First-principles data

| crystal | space group | case | functional | volume [Å³/atom] | measured |
|---|---|---|---|---|---|
| ordered W₀.₅Mo₀.₅ | Cmme, orthorhombic | +2% biaxial strain in the (010) plane | DFT (PBEsol) | 15.9 | - |
| Y3AlO6 | R3 | -1.2% uniaxial strain along [11-20] | DFT (PBEsol) | 12.4 | - |
| CrCoBr₄ | Cmmm, orthorhombic | - | DFT (PBEsol) | 22.5 | - |
| Zr2SSe3 | P-3m1 | - | PBE+D3(BJ) | 23.6 | - |
| magnesium orthosilicate | P3̄m1, trigonal | +3% biaxial strain in the (10-10) plane | DFT (PBEsol) | 10.9 | unstrained Mg2SiO4 (Pnma): volume = 10.34 Å³/atom (296 K, diffraction) |
| Sc₃SbTe₆ | R3m, rhombohedral | - | DFT-LDA | 28.7 | - |
| cubic barium metaplumbate | Pm3̄m, cubic | - | DFT (PBE) | 16.4 | BaPbO3 (C2/m): volume = 15.47 Å³/atom (diffraction) |
| Sc₃BiO₆ | R3, rhombohedral | +0.5% uniaxial strain along [0001] | DFT (PBEsol) | 12.6 | - |
| cubic perovskite barium titanate | - | - | DFT (PBEsol) | 12.6 | volume = 13.61 Å³/atom (diffraction) |
| defect chalcopyrite mercury gallium selenide | - | - | DFT (PBEsol) | 25.3 | - |
| strontium nitride chloride | R3̄m, rhombohedral | -2% biaxial strain in the (0001) plane | CHGNet 0.3.0+D3(BJ) (machine-learned potential) | 22.0 | unstrained Sr2NCl (R-3m): volume = 22.81 Å³/atom (diffraction) |
| zinc-blende Si₀.₅Ge₀.₅ | - | -0.75% biaxial strain in the (001) plane | DFT (PBE) | 21.9 | - |
| ordered In₀.₁₂₅Ga₀.₇₅Al₀.₁₂₅N | P4̄2m, tetragonal | - | GFN1-xTB (tight binding) | 13.3 | - |
| InSc₃O₆ | Pm, monoclinic | at 2 GPa | DFT (PBE) | 12.6 | - |
| V₂InSbO₆ | P1, triclinic | - | PBE+U | 12.3 | - |
| fluorite titanium dioxide | - | - | DFT (PBEsol) | 9.1 | TiO2 (P42/mnm): volume = 10.38 Å³/atom (diffraction) |